Calculations on CoNi4Cu4In3 in P3m1, #156 (at 3 gigapascals) with DFT (PBEsol) yield a unit-cell edge length a of 4.144 Å, a cell parameter along the c axis of 10.34 Å, a calculated density of 9.638 g/cm^3, a nearest-neighbor distance averaged over all atoms of 2.469 Å and a ⟨dNN⟩ (Co site, 14-fold coordination) of 2.679 Å.

In the lab, unstrained SnTe (Fm-3m) shows a density of 6.48 g/cm³. Calculations on SnTe (tin telluride) in Pnma, #62 (+0.8% (100) biaxial strain) with r²SCAN+rVV10 yield a unit-cell edge length a of 12.22 Å, a length of lattice vector b of 4.461 Å, a cell parameter along the c axis of 4.815 Å, a calculated density of 6.232 g/cm^3, a nearest-neighbor distance averaged over all atoms of 2.952 Å and a shortest center-to-vertex distance in the Te coordination polyhedron of 2.952 Å.

With HSE06 hybrid DFT, we obtain for Sr3MoO6 in C2/m, #12 a unit-cell edge length a of 10.08 Å, a length of lattice vector b of 5.897 Å, a cell parameter along the c axis of 5.966 Å, a calculated density of 5.104 g/cm^3, a nearest-neighbor distance averaged over all atoms of 2.086 Å and an interaxial angle β in the conventional cell of 123.4 deg.

Calculations on Cr5Ir in P4/mmm, #123 (at 2 gigapascals) with DFT (PBEsol) yield a unit-cell edge length a of 2.810 Å, a cell parameter along the c axis of 8.812 Å, a calculated density of 10.79 g/cm^3, a nearest-neighbor distance averaged over all atoms of 2.432 Å, a shortest center-to-vertex distance in the Cr coordination polyhedron of 2.391 Å and a longest Cr–neighbour distance in the first coordination sphere of 2.810 Å.

With r2SCAN meta-GGA, we obtain for Ta2Ru4CoNi in P4/mmm a unit-cell edge length a of 3.816 Å, a cell parameter along the c axis of 7.533 Å, a calculated density of 13.38 g/cm^3 and a nearest-neighbor distance averaged over all atoms of 2.680 Å.

Calculations on Sb2SnTeSe4 in P1, #1 with DFT (PBEsol) yield a unit-cell edge length a of 6.402 Å, a length of lattice vector b of 6.926 Å, a cell parameter along the c axis of 6.969 Å, a calculated density of 5.114 g/cm^3 and a nearest-neighbor distance averaged over all atoms of 2.608 Å.

Calculations on Ir6NiRu in Cmmm with r2SCAN meta-GGA yield a unit-cell edge length a of 5.389 Å, a length of lattice vector b of 7.616 Å, a cell parameter along the c axis of 5.380 Å, a calculated density of 19.75 g/cm^3, a nearest-neighbor distance averaged over all atoms of 2.684 Å and a shortest center-to-vertex distance in the Ru coordination polyhedron of 2.690 Å.

Experimentally, unstrained Nb3Au2 (I4/mmm) has a = 3.38, c = 15.18 Å (diffraction). With r2SCAN meta-GGA, we obtain for Nb3Au2 in I4/mmm, #139 (under uniaxial strain of -3% in the [001] direction) a unit-cell edge length a of 3.435 Å, a cell parameter along the c axis of 14.83 Å, a calculated density of 12.77 g/cm^3, a nearest-neighbor distance averaged over all atoms of 2.842 Å, a shortest center-to-vertex distance in the Au coordination polyhedron of 2.839 Å and a longest Au–neighbour distance in the first coordination sphere of 3.435 Å.

Experiment gives C12H4F4I2O2 (P-1) a = 5.778, b = 6.354, c = 10.013 Å (single crystal, 296 K, single-crystal X-ray diffraction, on the paper's own axes). With r²SCAN+D3(BJ), we obtain for C12H4F4I2O2 in P-1, #2 a unit-cell edge length a of 5.817 Å, a length of lattice vector b of 6.088 Å, a cell parameter along the c axis of 9.672 Å, a calculated density of 2.566 g/cm^3 and a nearest-neighbor distance averaged over all atoms of 1.300 Å.

Experimentally, unstrained Ag6Si2O7 (monoclinic, P2/c) has a density of 6.58 g/cm³ (single crystal). Calculations on Ag6Si2O7 (silver pyrosilicate) in P2/c, #13 (under uniaxial strain of +1.5% in the [010] direction) with r2SCAN meta-GGA yield a unit-cell edge length a of 7.911 Å, a length of lattice vector b of 5.367 Å, a cell parameter along the c axis of 10.54 Å, a calculated density of 6.678 g/cm^3, a nearest-neighbor distance averaged over all atoms of 1.875 Å and a shortest center-to-vertex distance in the Ag coordination polyhedron of 2.176 Å.

Calculations on YbPd2Pt in P4/mmm, #123 (-1.6% (001) biaxial strain) with r2SCAN meta-GGA yield a unit-cell edge length a of 4.037 Å, a calculated density of 14.45 g/cm^3 and an ε⊥ (normal to the (001) plane) of 1.997 %.

With DFT (PBEsol), we obtain for Sc2MnRh3 in Cmmm a unit-cell edge length a of 4.359 Å, a length of lattice vector b of 13.14 Å, a cell parameter along the c axis of 3.189 Å, a calculated density of 8.248 g/cm^3 and a nearest-neighbor distance averaged over all atoms of 2.668 Å.

In experiments on LuNbO4 (C2/c), a = 6.981, b = 10.827, c = 5.041 Å (single crystal, single-crystal X-ray diffraction, on the paper's own axes). Calculations on fergusonite lutetium niobate in C2/c, #15 (under uniaxial strain of +2% in the [010] direction) with HSE06 hybrid DFT yield a unit-cell edge length a of 6.957 Å, a length of lattice vector b of 11.08 Å, a cell parameter along the c axis of 5.019 Å, a calculated density of 7.636 g/cm^3, a nearest-neighbor distance averaged over all atoms of 1.935 Å and a shortest center-to-vertex distance in the O coordination polyhedron of 1.843 Å.

With r2SCAN meta-GGA, we obtain for Rh5Pt4 in I4/mmm, #139 (under uniaxial strain of -0.75% in the [110] direction) a unit-cell edge length a of 8.189 Å, a cell parameter along the c axis of 3.873 Å, a calculated density of 16.56 g/cm^3, a nearest-neighbor distance averaged over all atoms of 2.697 Å, a shortest center-to-vertex distance in the Rh coordination polyhedron of 2.659 Å and a longest Rh–neighbour distance in the first coordination sphere of 2.765 Å.

With HSE06+D3, we obtain for InSeCl7 in P1, #1 (at 2 gigapascals) a unit-cell edge length a of 6.260 Å, a length of lattice vector b of 8.093 Å, a cell parameter along the c axis of 9.640 Å, a calculated density of 3.110 g/cm^3, a nearest-neighbor distance averaged over all atoms of 2.256 Å and a shortest center-to-vertex distance in the In coordination polyhedron of 2.307 Å.

With r²SCAN+D3(BJ), we obtain for TiPt2SSe5 in P3m1, #156 (+1% (0001) biaxial strain) a unit-cell edge length a of 3.675 Å, a cell parameter along the c axis of 16.39 Å, a calculated density of 7.494 g/cm^3, a nearest-neighbor distance averaged over all atoms of 2.509 Å, a shortest center-to-vertex distance in the Pt coordination polyhedron of 2.430 Å and a longest Pt–neighbour distance in the first coordination sphere of 2.503 Å.